In the lab, unstrained Bi2SeO5 (Aem2) shows a volume of 15.91 Å³/atom (293 K, diffraction). PBE+D3(BJ) gives alpha-Bi2SeO5 in Aem2 (+0.5% uniaxial strain along [001]) a cell volume per atom of 16.1 Å3/atom.
PBE+D3(BJ) predicts that In2PAs in #160 (under biaxial strain of -1.2% in the (0001) plane) has a cell volume per atom of 26.8 Å3/atom.
PET-OMAD-S (machine-learned potential) predicts that MgZnSe2 in #156 has a cell volume per atom of 24.2 Å3/atom.
PBEsol gives Ag3Li3Ga2 in #187 a cell volume per atom of 15.6 Å3/atom.
PBE+D3(BJ) predicts that TiSnSe4 in #10 has a cell volume per atom of 23.4 Å3/atom.
PBE predicts that CdHgZn2S4 in #8 (under biaxial strain of -1.2% in the (010) plane) has a cell volume per atom of 23.0 Å3/atom.
MACE-MPA-0 (machine-learned potential) gives CoAg2Cu2 in R3m (+0.5% biaxial strain in the (0001) plane) a cell volume per atom of 14.5 Å3/atom.
Measurements on PbO (P4/nmm) find a volume of 19.84 Å³/atom (diffraction). PBE gives lead(II) oxide in #225 a cell volume per atom of 18.3 Å3/atom.
MACE-MPA-0 (machine-learned potential) predicts that Y2ScTaO7 in #65 has a cell volume per atom of 13.4 Å3/atom.
SevenNet-l3i5 (machine-learned potential) predicts that InGa2AlO6 in #146 has a cell volume per atom of 10.4 Å3/atom.
PBE gives TaWMoN3 in #146 a cell volume per atom of 10.5 Å3/atom.
PBE gives cobalt monosilicide in #225 a cell volume per atom of 12.8 Å3/atom.
SCAN gives La2WMoN6 in Pmm2 (at 10 GPa) a cell volume per atom of 12.4 Å3/atom.
AM05 gives TiNbCu4Al2 in #123 a cell volume per atom of 13.5 Å3/atom.
MACE-MPA-0 (machine-learned potential) predicts that TaNbO5 in #8 has a cell volume per atom of 19.2 Å3/atom.
PBEsol predicts that ScTaO4 in P-1 (+1.5% uniaxial strain along [100]) has a cell volume per atom of 10.9 Å3/atom.
SevenNet-l3i5 (machine-learned potential) predicts that NbReB in Fmmm (+3% uniaxial strain along [001]) has a cell volume per atom of 12.8 Å3/atom.
vdW-DF-C09 gives L10 PtPd a cell volume per atom of 14.8 Å3/atom.
rev-vdW-DF2 predicts that Sn3SO6 in #11 has a cell volume per atom of 15.5 Å3/atom.
optB88-vdW gives TiMoS4 in #187 (at 0.5 GPa) a cell volume per atom of 18.7 Å3/atom.
PET-OMAD-S (machine-learned potential) gives GeSi4 in #160 (uniaxially strained by +2% along [0001]) a cell volume per atom of 20.7 Å3/atom.
Measurements on FePt (P4/mmm) find a volume of 13.70 Å³/atom (diffraction). PBEsol predicts that fct iron platinum has a cell volume per atom of 13.4 Å3/atom.
PBEsol gives In2GeSiO7 in #8 (uniaxially strained by -1.5% along [100]) a cell volume per atom of 12.4 Å3/atom.
As measured, unstrained AlN (P63mc) has a volume of 10.43 Å³/atom (diffraction). PET-OMAD-S+D3(BJ) (machine-learned potential) gives cubic aluminum nitride in #216 (under biaxial strain of -0.8% in the (001) plane) a cell volume per atom of 10.2 Å3/atom.